First-principles data

crystal  space group  case  measured  theory  remark  hole eff. mass (directional harmonic avg.) [m0]
CaSnF2I2  P4mm  -  -  rev-vdW-DF2  -  0.988
Cs2SnBr3Cl3  R-3m  m/n superlattice, m = 2, n = 2  -  PBEsol  doubtful  1.365
zincblende aluminum phosphide  -  -  -  PBE+D3  -  0.341
WMoSe2S2  P-6m2  m/n superlattice, m = 2, n = 2  -  rev-vdW-DF2  -  0.815
tin carbide  P63mc  -  -  GLLB-SC  -  0.195
HfZrSn2O8  P21  m/n superlattice, m = 2, n = 2  -  mBJ  -  2.086
MgCdSi2As2P2  C2  m/n superlattice, m = 1, n = 1  -  LDA  -  0.268
2H-tungsten diselenide  -  -  WSe2 (2H (Bernal-stacked) bilayer, P63/mmc): hole mass 0.38 m_e (few layers, 2 layers, scanning SET compressibility)  LDA  -  0.834
TiSi2C3  P63mc  -  -  r2SCAN  doubtful  0.825
Zn4Se2TeS  Pm  m/n superlattice, m = 1, n = 1  -  optB88-vdW  -  0.252
ordered Zn0.5Hg0.5S  Pmn21  -  -  PBE  -  0.241
ordered MoSe0.25Te1.75  Pm  -  -  rev-vdW-DF2  doubtful  2.038